Calculated properties

## InAlPSb (Pmm2)
GGA-PBE results
volume per atom: 27.6 A^3/atom

## InSb (indium antimonide)
WC results
volume per atom: 35.2 A^3/atom
measured: volume = 34.12 Å³/atom (diffraction)

## HfNbAlC (P$\bar{3}$m1)
GGA-PBE results
lowest zone-center optical phonon frequency (negative if imaginary): 66.65 cm-1

## ZrSn$_3$Se$_8$ (P$\bar{3}$m1), substitutional I impurity at the Se site (I$_{\mathrm{Se}}$) (next to 3 Sn), 1 in 24
PBE+rVV10L results
remark: doubtful: it includes the strain energy of another functional's geometry
substitution energy: -0.47 eV